{"formula": "NiO", "sg": "P4/nmm", "case": "constrained to the SnO lattice", "xc": "rev-vdW-DF2", "DOS within ~0.4 eV of EF [states/eV per atom]": 0.893, "spin polarisation in the vicinity of the Fermi level [%]": -44.78, "maximum atom-resolved spin moment [μ_B]": 0.912, "measured": "unstrained NiO (rhombohedrally distorted rocksalt, antiferromagnetic, Fm-3m): ordered moment = 1.9 μB (for Ni, 7.7 K, neutron powder diffraction)"}
{"formula": "Cs2Al2Br3F3", "sg": "R3m", "case": "constrained to the Cs2Tl2Br3F3 lattice", "xc": "GGA-PBE", "theoretical minimum direct band gap [eV]": 2.474}
{"formula": "Ru4GeSi3", "sg": "R3", "case": "(0001) biaxial strain, ε∥ = +3%, ε⊥ = 0", "xc": "r²SCAN", "elastic strain energy [meV/atom]": 34.71, "average in-plane normal stress (+ tensile, − compressive) [GPa]": 13.00}
{"formula": "Sn3S4Se2", "sg": "P-3m1", "case": "-1.5% equibiaxial strain in (0001)", "xc": "LDA", "electron effective mass [m_0]": 0.32}
{"formula": "CdHgZnS3", "sg": "P3m1", "xc": "GGA-PBEsol", "lowest optical phonon frequency at Γ (imaginary shown as negative) [cm^-1]": 27.49}
{"formula": "PtSSe", "case": "atomically thin sheet", "xc": "MS2", "remark": "doubtful", "E_vac − E_CBM [eV]": 4.02}
{"formula": "Bi2SbGaTe6", "sg": "Cm", "case": "+1.5% equibiaxial strain in (100)", "xc": "LDA", "remark": "doubtful", "DOS within ~0.2 eV of EF [states/eV per atom]": 0.152}
{"formula": "Nb3Co2NiSi3", "sg": "P3m1", "xc": "LDA", "mean atomic volume [Å^3/atom]": 14.4}
{"formula": "WMoSe2Te2", "sg": "P-6m2", "case": "-1.2% equibiaxial strain in (0001)", "xc": "rev-vdW-DF2", "electron effective mass [m_0]": 0.74}
{"formula": "HfPbPBr", "case": "atomically thin sheet", "xc": "LDA", "remark": "doubtful: it includes the strain energy of another functional's geometry", "formation energy per atom [eV/atom]": -0.71}
{"formula": "Ta3Al3C5", "sg": "P63/mmc", "case": "under an applied pressure of 15 GPa", "xc": "GGA-PBEsol", "a [Å]": 3.188, "c lattice constant [Å]": 26.05, "density ρ [g/cm3]": 9.906, "average nearest-neighbor distance [Å]": 2.047, "shortest C–X distance (X in the first shell) [Å]": 1.841, "largest C–ligand distance in the first coordination shell [Å]": 2.215}
{"formula": "Nb2ReS6", "case": "atomically thin sheet", "xc": "MACE-MPA-0 (machine-learned potential)", "formation energy per atom [eV/atom]": -0.86}
{"formula": "B3Al2Sb5", "sg": "C2", "xc": "GGA-PBE", "theoretical Eg [eV]": 0.70}
{"formula": "AuZn2Ga2", "sg": "Ccc2", "case": "-0.5% equibiaxial strain in (010)", "xc": "GGA-PBE", "mean atomic volume [Å^3/atom]": 18.1}
{"formula": "CuSe", "sg": "P4/nmm", "case": "uniaxial strain ε = -0.8% along [110]", "xc": "r²SCAN+rVV10", "remark": "without LO-TO splitting", "highest phonon wavenumber at q = 0 (without LO–TO splitting) [cm^-1]": 237, "measured": "unstrained CuSe (hexagonal CuSe, P63/mmc): highest zone-centre phonon = 262 cm⁻¹ (powder, micro-Raman spectroscopy)"}
{"formula": "Ga2Al3As3Sb2", "sg": "R3m", "case": "(11-20) biaxial strain, ε∥ = +3%, ε⊥ = 0", "xc": "SevenNet-l3i5 (machine-learned potential)", "elastic strain energy [meV/atom]": 17.64, "average in-plane normal stress (+ tensile, − compressive) [GPa]": 3.323}